We ran MACE-MPA-0 (machine-learned potential) on MgAsP [Pna21] and found that its cell volume per atom is 25.2 Å³ per atom.
When SnAl2Se [I-42d, no. 122] is calculated with r2SCAN, the cell volume per atom is 26.8 Å³ per atom.
We ran SevenNet-l3i5 (machine-learned potential) on Fe3CoNi2Ge3 [Amm2] and found that its cell volume per atom is 12.5 Å³ per atom.
We ran rev-vdW-DF2 on PdGeS2Te [C2/m, no. 12] and found that its cell volume per atom is 24.1 Å³ per atom.
When Pd2PtZr [Cmcm, no. 63] is calculated with r2SCAN, the cell volume per atom is 16.1 Å³ per atom.
When Pt3Li [R-3m] is calculated with MACE-MPA-0 (machine-learned potential), the cell volume per atom is 14.4 Å³ per atom.
We ran PET-MAD-S 1.6 (machine-learned potential) on ordered In0.6Al0.4P [C2/m, no. 12] and found that its cell volume per atom is 18.8 Å³ per atom.
When ordered Hf0.75Zr0.25Se2 [R-3m, no. 166] is calculated with HSE06+D3(BJ), the cell volume per atom is 24.2 Å³ per atom.
As measured, ZnBaO2 (P3121) has a volume of 16.84 Å³/atom (diffraction). When ZnBaO2 [Cmcm, no. 63] is calculated with HSE06, the cell volume per atom is 15.5 Å³ per atom.
When PdCo4Hf5 [P4/mmm, no. 123] is calculated with PBEsol, the cell volume per atom is 15.6 Å³ per atom.
When Cd3Zn2Se2Te3 [R3m] is calculated with HSE06, the cell volume per atom is 30.2 Å³ per atom.
When Ca2PdAuAl2Ge2 [Pm] is calculated with PET-MAD-S 1.6 (machine-learned potential), the cell volume per atom is 21.2 Å³ per atom.
Experiment gives ZrO2 (P21/c) a volume of 11.72 Å³/atom (diffraction). When monoclinic ZrO2 [P21/c, no. 14] is calculated with SevenNet-l3i5 (machine-learned potential), the cell volume per atom is 12.2 Å³ per atom.
We ran HSE06 on Rb2AsSnH [P21/m, no. 11] and found that its cell volume per atom is 32.1 Å³ per atom.
When Si2GeSn [Fmm2] is calculated with LDA, the cell volume per atom is 24.4 Å³ per atom.
We ran r²SCAN+rVV10 on BiNi [Cmcm, no. 63] and found that its cell volume per atom is 18.4 Å³ per atom.
We ran MACE-MPA-0 (machine-learned potential) on HgCd2PbSe4 [I-42m, no. 121] and found that its cell volume per atom is 33.2 Å³ per atom.
We ran r2SCAN on PtZr2Si2 [Immm, no. 71] and found that its cell volume per atom is 16.9 Å³ per atom.
We ran PET-MAD-S 1.6 (machine-learned potential) on SnGe8C [R3m, no. 160] and found that its cell volume per atom is 21.8 Å³ per atom.
When Tl2HfCl4I2 [C2/m] is calculated with PET-OMat-S (machine-learned potential), the cell volume per atom is 35.4 Å³ per atom.
We ran PBEsol on Nb3HfCN2 [Imm2, no. 44] and found that its cell volume per atom is 12.3 Å³ per atom.
We ran SevenNet-0 (machine-learned potential) on Bi2CsF7 [Cmmm, no. 65] and found that its cell volume per atom is 20.3 Å³ per atom.
We ran PBEsol on Ru2OsP12 [P1] and found that its cell volume per atom is 15.4 Å³ per atom.
We ran rVV10 on PtSn2HfSe8 [Cm, no. 8] and found that its cell volume per atom is 25.8 Å³ per atom.
We ran r²SCAN-L on Ir2SrO6 [P-31m, no. 162] and found that its cell volume per atom is 14.1 Å³ per atom.
When Cu2AuPd2 [Cmcm, no. 63] is calculated with SevenNet-0 (machine-learned potential), the cell volume per atom is 14.6 Å³ per atom.
We ran r2SCAN on PbBa2F6 [Immm, no. 71] and found that its cell volume per atom is 18.9 Å³ per atom.
When Zr5Se7O [R3m, no. 160] is calculated with PBEsol, the cell volume per atom is 22.5 Å³ per atom.
In the lab, BiCuS2 (Pnma) shows a volume of 21.81 Å³/atom (diffraction). When BiCuS2 [Fdd2, no. 43] is calculated with PBEsol, the cell volume per atom is 21.2 Å³ per atom.
When AgAu7PtPd2 [Cm, no. 8] is calculated with PET-OMat-S (machine-learned potential), the cell volume per atom is 17.1 Å³ per atom.
When Ga2AsBi [I-42d] is calculated with PBEsol, the cell volume per atom is 26.8 Å³ per atom.
When RhMnBaP2 [F222, no. 22] is calculated with PBEsol, the cell volume per atom is 18.5 Å³ per atom.